ordered In₀.₄Al₀.₆As [No. 160] / DFT-LDA / calculated smallest direct gap: 0.578 eV
Hg₃S₂Se [No. 8] / HSE06 hybrid DFT / calculated smallest direct gap: 0.164 eV
H₅As₃O₁₀ [No. 2], free-standing 2D crystal, 2-layer-thick film / HSE06@PBE / calculated smallest direct gap: 5.123 eV
delafossite AlAgO₂ [No. 166], (11-20) face, 4.3 Å thick layer / HSE06@PBE / calculated smallest direct gap: 2.820 eV
wurtzite AlSb [P63mc], (11-20) surface, 8.7 Å film / PBEsol+D3(BJ) / calculated smallest direct gap: 1.353 eV; vs measured: bulk AlSb (zincblende, F-43m): smallest direct gap = 2.3 eV (0 K, at zone centre)
α-AlLiO₂ [No. 166], (11-20) face, 8.4 Å thick layer / DFT (PBE) / calculated smallest direct gap: 3.550 eV
SnS2 [Fd-3m], (001) surface, 5.2 Å film / HSE06@PBE / calculated smallest direct gap: 2.235 eV; vs measured: bulk SnS2 (CdI2 type, P-3m1): smallest direct gap = 2.88 eV (single crystal, forbidden direct transitions, optical absorption)
ScGe2SbS5 [P3m1] / rVV10 / calculated smallest direct gap: 0.888 eV
Ga4AlAs5 [I-4] / HSE06@PBE / calculated smallest direct gap: 1.442 eV; vs measured: Al0.2Ga0.8As (alloy, F-43m): band gap = 1.7 eV (film, host layers of quantum well solar cell)
Al₂GaP₂As [No. 156] / HSE06@PBE / calculated smallest direct gap: 2.393 eV
AlGa2As3 [Cmc21], (010) surface, 10.4 Å film / DFT-LDA / calculated smallest direct gap: 1.171 eV
SnSSe [No. 156], free-standing 2D crystal, 3-layer-thick film / HSE06@PBE / calculated smallest direct gap: 1.739 eV
ZrSe2 [P21/c] / HSE06 hybrid DFT / calculated smallest direct gap: 1.272 eV; vs measured: ZrSe2 (P-3m1): smallest direct gap = 1.61 eV
Si₃N₄, (0001)-oriented slab, about 7 Å thick, with phosphorus in place of the outermost nitrogen / HSE06@PBE / calculated smallest direct gap: 3.081 eV
strontianite (SrCO₃), (010) face, 10.3 Å thick layer / HSE06 hybrid DFT / calculated smallest direct gap: 5.203 eV
Pb₃C₂Ge [No. 156], (11-20) face, 5.9 Å thick layer / WC / calculated smallest direct gap: 0.480 eV
orthorhombic GeS [No. 62], free-standing 2D crystal, 3-layer-thick film / r2SCAN meta-GGA / calculated smallest direct gap: 1.587 eV; vs measured: bulk GeS (Pnma): smallest direct gap = 1.6 eV (single crystal, room-temperature absorption)
ordered Mg₀.₅Zn₀.₅O [No. 31] / HSE06@PBE / calculated smallest direct gap: 3.659 eV; vs measured: Mg0.5Zn0.5O (alloy, P63mc): band gap = 4.5 eV (film)
rutile HfO₂ [No. 136], (100) face, 7.3 Å thick layer / DFT (PBE) / calculated smallest direct gap: 3.926 eV; vs measured: bulk HfO2 (monoclinic, P21/c): smallest direct gap = 5.61 eV (powder, 300 K, diffuse reflectance)
wurtzite InP [No. 186], (10-10) face, 10.7 Å thick layer / RPBE+D3 / calculated smallest direct gap: 1.228 eV; vs measured: InP (P63mc): band gap = 1.42 eV (nanostructure, 300 K, photoluminescence)
sodium niobium chloride (NaNbCl₆) [No. 14], free-standing 2D crystal, layer number N = 1 / HSE06@PBE / calculated smallest direct gap: 3.932 eV
wurtzite SiGe [P63mc], (10-10) surface, 13.6 Å film, hydrogen-capped / HSE06@PBE / calculated smallest direct gap: 1.339 eV
copper aluminum iodide (CuAlI₄) [No. 12], free-standing 2D crystal, 3-layer-thick film / optB86b-vdW / calculated smallest direct gap: 0.758 eV
BiSbSeTe₂ [No. 12], free-standing 2D crystal, 2-layer-thick film / PBE+D3(BJ) / calculated smallest direct gap: 0.476 eV